First-principles data

Task: estimate the PBEsol result for CoPt2 (P63mc).
Answer: net moment 0.0 μB per atom

Task: estimate the the study of a defect in DD-RSH-CAM (with r2SCAN's lattice and size correction) result for carbon on the nitrogen site in CuAlZrSiN₄ (Pc, monoclinic).
Answer: defect's acceptor level by DD-RSH-CAM, above the valence-band top 2.02 eV and defect's deepest level by DD-RSH-CAM, from the nearer band edge 1.91 eV

Q: What does r2SCAN give for ordered TaCoGe₀.₅Si₀.₅ (I4̄2d, tetragonal)?
A: The net moment is 0.0 μB per atom.

Q: What does r2SCAN give for Ti3Ni2Zn (Fd-3m)?
A: The density is 6.43 g/cm³, the energy above competing phases is 51 meV/atom, the cohesive energy is 4.44 eV/atom and the states at Fermi level is 1.01 per eV per atom.

Task: estimate the r2SCAN result for the (01-1) surface of Bi8In3IrTa3SbO28 (P1) (remark: may be polar).
Answer: surface energy 0.9 J/m²

Task: estimate the r2SCAN result for a neutral Zn vacancy in Zn3H2O2 (P-4m2) (Zn-rich).
Answer: defect formation energy 0.8 eV

Q: What does a search for surface states (r2SCAN+rVV10) give for Ca₂BiI (R3̄m, rhombohedral) (remark: may differ on a face or cut of like energy; a narrow gap among heavy atoms, without spin-orbit coupling)?
A: The theoretical semilocal surface band gap is 1.27 eV.

Task: estimate the r2SCAN result for YVO3 (Pnma).
Answer: density 5.56 g/cm³, energy above competing phases -41 meV/atom and cohesive energy 6.77 eV/atom

Q: What does r2SCAN give for the (31-1) surface of ScAg3Hg2 (P21/m)?
A: The work function is 4.2 eV.

Q: What does r2SCAN give for Ti3MoC4 (Cmmm)?
A: The density is 5.90 g/cm³, the energy above competing phases is 48 meV/atom, the cohesive energy is 7.04 eV/atom and the states at Fermi level is 0.36 per eV per atom.

Q: What does r2SCAN give for the (111) surface of Mg3Cu2 (P4132)?
A: The surface energy is 1.0 J/m².

Q: What does r2SCAN give for Ca2Cu6P5 (I4/mmm)?
A: The theoretical band gap is 0.0 eV.
When it is measured, the band gap is 0 eV (a metal, no gap).

Q: What does r2SCAN give for AgOsO₃ (F4̄3m, cubic)?
A: The density is 8.73 g/cm³, the cohesive energy is 4.71 eV/atom and the states at Fermi level is 0.223 per eV per atom.

Task: estimate the LDA result for KAg2Au3 (Cmmm).
Answer: energy of formation -0.1 eV per atom

Q: What does HSE06 give for ordered TiSnW₀.₅Mo₀.₅O₇ (P1̄, triclinic)?
A: The theoretical band gap is 3.0 eV.

Q: What does PBEsol give for the (001) surface of Ta2NiOs2Rh (Pmma) (no spin)?
A: The surface energy is 2.9 J/m².

Task: estimate the r2SCAN result for CsCa₃O (P4mm, tetragonal).
Answer: density 1.99 g/cm³, energy above competing phases 95 meV/atom, cohesive energy 3.15 eV/atom and states at Fermi level 0.66 per eV per atom

Task: estimate the r2SCAN result for W₂FeGe₆ (Immm, orthorhombic).
Answer: density 10.68 g/cm³, energy above competing phases 232 meV/atom, cohesive energy 4.65 eV/atom and states at Fermi level 0.25 per eV per atom

Task: estimate the r2SCAN+rVV10 result for ordered Mg₀.₅Hg₀.₅In₂Se₄ (F4̄3m, cubic).
Answer: energy of formation -0.7 eV per atom

Q: What does HSE06 give for Cd2Al6Te11 (P1)?
A: The theoretical least direct gap is 2.41 eV and the theoretical band gap with spin-orbit coupling is 2.22 eV.

Task: estimate the HSE06 result for SrMg₂As₂ (P3̄m1, trigonal).
Answer: theoretical least direct gap 2.32 eV

Task: estimate the G₀W₀@r2SCAN (with r2SCAN's spin-orbit coupling added) result for ilmenite-type ZnGeO3 (R-3).
Answer: theoretical excess of the least direct gap over the band gap by G0W0 with spin-orbit coupling 0.22 eV

Q: What does r2SCAN give for Th₂Co₃ (Cmce, orthorhombic)?
A: The energy of formation is -0.1 eV per atom.

Task: estimate the r2SCAN result for La₈Sc₈SbAsSe₂₀Br₂ (P1, triclinic).
Answer: bulk modulus 62 GPa

Task: estimate the r2SCAN+rVV10 result for Sr₃Sn₂Se₅ (C2/m, monoclinic).
Answer: energy of formation -1.6 eV per atom

Q: What does r2SCAN give for ordered LiZnGa₀.₅Al₀.₅As₂ (1 0 2) (I4̄2m, tetragonal)?
A: The surface energy is 0.6 J/m².

Q: What does r2SCAN give for Zr₆O₂N (P3̄1m, trigonal)?
A: The shear modulus is 84 GPa and the Young's modulus is 217 GPa.

Q: What does r2SCAN give for Lu₆Pt₇Cu (415̄0) (R3̄, rhombohedral)?
A: The surface energy is 1.4 J/m².

Q: What does r2SCANh give for La₈PdTa₆MoO₃₂ (P1, triclinic)?
A: The theoretical band gap is 2.2 eV.

Task: estimate the r2SCAN+rVV10 result for a (101̄0)-oriented surface of dialuminum tritelluride (Al₂Te₃) (P6₁, hexagonal) (remark: may be polar).
Answer: surface energy 0.6 J/m²

Q: What does r2SCAN give for Mg₂Zn₇Sn₂TeO₁₆ (C222₁, orthorhombic)?
A: The volume is 11 Å³ per atom.

Task: estimate the r2SCAN result for CsSc₆Ir₆Al₂Te₂ (P4̄m2, tetragonal).
Answer: shear modulus 45 GPa and Young's modulus 110 GPa